Computed values

crystal  space group  system  theory  computed VBM–CBM gap [eV]  measured
RuNi2Ga3  P4/mmm  -  HISS  0.00  -
ordered Si1.5Ge0.5C3  No. 8  (100)-plane biaxial strain: +1.5%  DFT (r2SCAN)  0.99  -
methane (CH4)  No. 15  P = 8 GPa  hybrid DFT (HSE06)  9.85  -
YCaSi2  No. 38  -  hybrid DFT (HSE06)  0.00  -
Al4P2AsSb  No. 160  -  r²SCAN+D4  0.58  -
Tl2H2I3Br  Fmm2  -  DFT (PBEsol)  1.67  -
IrPbCsH6  No. 156  in the RbPbIrH6 lattice  DFT-LDA  2.17  -
PdCaO3  No. 182  -  hybrid DFT (HSE06)  3.52  -
MgBe3SeTe3  No. 160  -2.4% axial strain in the [0001] direction  hybrid DFT (HSE06)  2.36  -
lutetium (Lu)  No. 194  (11-20)-plane biaxial strain: +2%  hybrid DFT (HSE06)  0.00  unstrained Lu (P63/mmc): band gap = 0 eV (a metal, no gap)
LiNaCsAs  No. 160  -  hybrid DFT (HSE06)  0.56  -
ε-InAu3  -  (001)-plane biaxial strain: +1.5%  DFT-LDA  0.00  -
LaKSeTe  No. 160  -  mBJ  2.40  -
CAS2 (CaAl2Si2O8)  No. 147  -  r²SCAN+rVV10  5.60  -
MgY2B6  P6/mmm  -  DFT (PBEsol)  0.00  -
ordered ZnS0.2Se0.8  No. 160  -  DD-RSH-CAM  3.01  ZnS0.2Se0.8 (P63mc): band gap = 2.84 eV (nanostructure, UV-vis absorption edge)
AlCuLa  No. 44  -  optB88-vdW  0.00  -
Cs4TeHI  No. 107  -  hybrid DFT (HSE06)  2.78  -
Be4RbAs3  No. 123  in the KBe4As3 lattice  hybrid DFT (HSE06)  1.09  -
beta-yttrium pyrosilicate  No. 12  (001)-plane biaxial strain: +1%  HISS  7.34  -
Al3P2As  Imm2  -0.8% biaxial strain in the (001) plane  DD-r²SCANH  2.29  -
MgBaK2P2  No. 115  -  hybrid DFT (HSE06)  1.14  -
hexagonal tantalum diboride  -  (10-10)-plane biaxial strain: +2.4%  hybrid DFT (HSE06)  0.00  unstrained TaB2 (P6/mmm): band gap = 0 eV (metallic, no gap)
Bi4As2Se3  P-3m1  -3% uniaxial strain along [1-100], other dimensions held  B3LYP  1.01  -